Within GGA-PBE, HgS in P3$_{2}$21, No. 154 is found to have a lowest optical phonon at the zone centre (negative if imaginary) of 33.95 cm⁻¹.

Within SevenNet-l3i5 (machine-learned potential), TiZrPb$_{2}$O$_{6}$ in Fm$\bar{3}$m, No. 225 is found to have a volume of 14 Å³ per atom.

GaScO$_{3}$ in R32, No. 155 was studied in GGA-PBE, where its mean electron mass equals 0.43 electron masses.

Zn$_{2}$Co$_{4}$K$_{2}$O$_{7}$ in P4$_{2}$/mnm, No. 136 was studied in PBE+U, where its energy of formation equals -1.5 eV per atom.

Within GGA-PBEsol, HgZnSeTe in R3m, No. 160 ((10$\bar{1}$0) biaxial strain, ε = -4.5%) is found to have an energy relative to the unstrained cell of 26.66 meV/atom and a mean in-plane stress, positive in tension of -3.190 GPa.

Within AM05, CdKSb in P4/nmm, No. 129 (+1.5% [110] uniaxial strain) is found to have an energy relative to the unstrained cell of 0.598 meV/atom and a uniaxial stress, positive in tension of 0.467 GPa.

chalcopyrite CuGaSe2 in I-42d (+1% uniaxial strain along [001], other dimensions held) was studied in PBEsol+D3(BJ) (remark: without LO-TO splitting), where its top optical phonon equals 252 cm⁻¹. Experiment gives unstrained CuGaSe2 (chalcopyrite, I-42d) a highest zone-centre phonon of 273 cm⁻¹ (single crystal, E mode, Raman).

Within DFT-LDA, C14 Fe$_{2}$Sc is found to have a density of states within about 0.4 eV of the Fermi level of 0.902 states/eV per atom, a spin polarisation near the Fermi level of 1.91 % and a largest spin moment on one atom of 1.641 μB.

omeiite (OsAs$_{2}$) in Pnnm, No. 58 was studied in GGA-PBE, where its lattice constant a equals 5.477 Å, its lattice constant b equals 6.255 Å, its lattice constant c equals 3.051 Å, its density equals 10.80 g/cm³ and its mean distance to the nearest neighbour equals 2.468 Å. Experiment gives OsAs2 (Pnnm) a = 5.406, b = 6.175, c = 2.994 Å (298 K, diffraction, on the paper's own axes) and a density of 11.191 g/cm³ (loellingite).

Within GGA-PBEsol, AlInN$_{2}$ in P3m1, No. 156 ((11$\bar{2}$0) biaxial strain, ε = -2%) (remark: without LO-TO splitting) is found to have a top optical phonon of 734 cm⁻¹.

InB5P6 in Amm2 was studied in DFT-LDA, where its density of states within about 0.4 eV of the Fermi level equals 0.096 states/eV per atom.

Within HSE, Ga$_{3}$PAs$_{2}$ in I$\bar{4}$m2, No. 119 (lattice parameters set to Al$_{3}$PAs$_{2}$ values) is found to have a theoretical band gap of 1.7 eV.

NiAl$_{3}$N in Pm$\bar{3}$m, No. 221 was studied in GGA-PBEsol, where its lowest optical phonon at the zone centre (negative if imaginary) equals 76.11 cm⁻¹.

Zn$_{2}$Th in P6/mmm, No. 191 was studied in PET-OMat-S (machine-learned potential), where its bulk modulus equals 72 GPa.

Within DFT-LDA, Al$_{7}$Te$_{10}$ in R32, No. 155 ((10$\bar{1}$0) biaxial strain, ε = -1%) (remark: doubtful: the k-points may have missed a band edge, or a crossing of bands) is found to have a mean electron mass of 0.71 electron masses.

Within GGA-PBE, Ni$_{3}$La in R$\bar{3}$m, No. 166 ((0001) biaxial strain, ε = -0.5%) is found to have a theoretical band gap of 0.0 eV.

ZnGeO$_{3}$ ilmenite (under biaxial strain of +1% in the (10$\bar{1}$0) plane, other dimensions fixed) was studied in GGA-PBE, where its energy relative to the unstrained cell equals 2.051 meV/atom and its mean in-plane stress, positive in tension equals 3.437 GPa.

ScGe2SbTe5 in P3m1 was studied in HSE, where its theoretical smallest direct gap equals 0.661 eV.

Within GGA-PBE, SnK$_{2}$Br$_{6}$ in P4/mnc, No. 128 is found to have an energy of formation of -1.3 eV per atom. Experiment gives SnK2Br6 (P21/c) a formation enthalpy of -1214 kJ/mol (at 298 K, by solution calorimetry).

Within GGA-PBEsol, MoP in P63/mmc (+3% biaxial strain in the (10-10) plane) is found to have a density of states within about 0.2 eV of the Fermi level of 0.454 states/eV per atom, an energy relative to the unstrained cell of 34.89 meV/atom and a mean in-plane stress, positive in tension of 12.92 GPa.

Within GGA-PBEsol, VNbTi$_{2}$O$_{8}$ in Pmmm, No. 47 ((100) biaxial strain, ε = -2%) is found to have a theoretical band gap of 0.0 eV.

Ta$_{2}$AsP in Imm2, No. 44 was studied in WC, where its density of states within about 0.2 eV of the Fermi level equals 0.138 states/eV per atom.

cubic WO$_{3}$ ((111) biaxial strain, ε = -1.6%) was studied in PET-OMAD-S (machine-learned potential), where its volume equals 14 Å³ per atom. As measured, unstrained WO3 (P21/c) has a volume of 13.24 Å³/atom (diffraction).

InY$_{2}$N$_{3}$ in C2/m, No. 12 was studied in GGA-PBE, where its hole mass (harmonic mean over directions) equals 0.871 m_e.

SnSb$_{2}$O$_{6}$ in R3, No. 146 was studied in MACE-MPA-0+D3(BJ) (machine-learned potential), where its volume equals 15 Å³ per atom.

Within rSCAN, NiFe$_{2}$ in P$\bar{3}$m1, No. 164 is found to have a density of states within about 0.2 eV of the Fermi level of 0.922 states/eV per atom, a mean Fermi velocity of 3.213 10⁵ m/s, a spin polarisation near the Fermi level of -71.04 % and a largest spin moment on one atom of 2.855 μB.

Within rVV10, Pt$_{3}$V$_{2}$SSe$_{9}$ in P3m1, No. 156 (remark: doubtful: it includes the strain energy of another functional's geometry) is found to have an energy of formation of -0.4 eV per atom.

ZnPbTe$_{2}$ in P$\bar{4}$m2, No. 115 was studied in GGA-PBEsol (remark: doubtful: the cell is unstable against strain in DFT), where its elastic constant C11 equals 46.81 GPa, its elastic constant C12 equals 21.23 GPa, its elastic constant C13 equals 34.49 GPa, its elastic constant C33 equals 62.65 GPa and its elastic constant C44 equals -19.28 GPa.

Within PET-OMAD-S+D3(BJ) (machine-learned potential), Al$_{3}$SbPAs in P3m1, No. 156 (remark: without LO-TO splitting) is found to have a top optical phonon of 431 cm⁻¹.

A 2D slab of Sn$_{3}$Se$_{4}$S$_{2}$ was studied in GGA-PBEsol, where its ionization potential equals 6.2 eV.

Within PET-OMat-S (machine-learned potential), CoPtPd2Si4 in Pm is found to have a volume of 14 Å³ per atom.

ZnCuO$_{2}$ in P3m1, No. 156 was studied in GGA-PBEsol, where its volume equals 12 Å³ per atom.